Calculated properties

DFT-HSE06 gives Ba3Ga2N4 in Pnna a theoretical smallest valence-to-conduction band separation at the same k-point of 2.78 eV, a density of 6.19 g/cm^3 and an energy above the lowest-energy combination of other phases of -21 meV per atom. Measurements on it find a density of 6.148 g/cm³ (orthorhombic, calculated from X-ray cell). DFT-r2SCAN predicts that LiSc2TaN4 in I4/mmm, No. 139 (NSP calculation) has a heat of formation of -1.71 eV per atom. DFT-PBE predicts that BiNp2O2 in I4/mmm, No. 139 has a density of 11.74 g/cm^3, an energy above the lowest-energy combination of other phases of -121 meV per atom, an E_coh per atom of 5.82 eV per atom and a N(E_F) of 1.93 per eV per atom. DFT-r2SCAN predicts that YRu4Sn6 in I-42m has a heat of formation of -0.33 eV per atom. DFT-r2SCAN predicts that UAl2 in P6_3/mmc, No. 194 has a maximum local magnetic moment of 1.91 Bohr magnetons, a magnetization of 0.00 T, a Fermi-level spin polarization magnitude of 0.0 % and a min(E_non-FM) − E_FM of -48 meV per magnetic atom. r²SCAN+rVV10 predicts that CsBe2H3Cl2 in P321, No. 150 has a magnetic moment per atom of 0.00 μB per atom. DFT-PBE gives KFe2N2 in I4/mmm, No. 139 a density of 4.52 g/cm^3, an energy above the lowest-energy combination of other phases of -58 meV per atom, an E_coh per atom of 4.41 eV per atom and a N(E_F) of 0.50 per eV per atom. DFT-HSE06 predicts that Li3LaBi2 in P-3m1, No. 164 has a theoretical bandgap energy of 0.35 eV. DFT-r2SCAN gives Li2SiAs2 in C2/c, No. 15 a heat of formation of -0.50 eV per atom. DFT-HSE06 gives CaWO4 in I4_1/a, No. 88 an average volume per atom of 13.2 Å³ per atom. Experimentally, it has a volume of 13.03 Å³/atom (diffraction). DFT (LDA) predicts that Sn2P2S6 in Pc, No. 7 has a magnetic moment per atom of 0.00 μB per atom. r²SCAN+rVV10 gives CuBeI3 in C222_1, No. 20 a density of 5.08 g/cm^3 and an E_coh per atom of 2.93 eV per atom. DFT-PBE gives HoReB2 in Pnma, No. 62 a heat of formation of -0.55 eV per atom. DFT-HSE06 predicts that NaBaSb in P6_3/mmc, No. 194 has a theoretical bandgap energy of 0.77 eV. DFT-r2SCAN predicts that La2(CN2)NCl in Cmmm, No. 65 has a theoretical smallest valence-to-conduction band separation at the same k-point of 2.72 eV. DFT-HSE06 predicts that KAuF6 in R-3m, No. 166 has a theoretical smallest valence-to-conduction band separation at the same k-point of 4.41 eV. r²SCAN+U+V gives Li4Fe3AlO8 in R-3m a mean Hubbard parameter U from r2SCAN linear-response calculations of 4.64 eV and an average metal–ligand intersite Hubbard V from linear response (r2SCAN) of 0.69 eV. optB86b-vdW predicts that (H3O)Cl·H2O in P1, No. 1 has a magnetic moment per atom of 0.00 μB per atom. DFT-HSE06 predicts that LiLu2NbO6 in R3 has a theoretical bandgap energy of 5.64 eV. the RPA on the volume (on PBEsol's orbitals) gives Na2Li6PtO6 in R-3, No. 148 a V_0 (RPA) of 9.19 Å³ per atom. DFT-PBE gives ZrFeSi3 in Cmmm, No. 65 a shear modulus of 77 GPa and a Young's modulus of elasticity of 196 GPa. DFT-r2SCAN predicts that BaAuP in P-6m2, No. 187 has a density of 7.84 g/cm^3, an E_coh per atom of 3.98 eV per atom and a N(E_F) of 0.08 per eV per atom. DFT-r2SCAN predicts that HfFe4Sn in F-43m, No. 216 has a heat of formation of -0.12 eV per atom. r²SCAN+rVV10 predicts that TlCu4Br5 in I-4, No. 82 has a density of 5.64 g/cm^3 and an E_coh per atom of 3.02 eV per atom.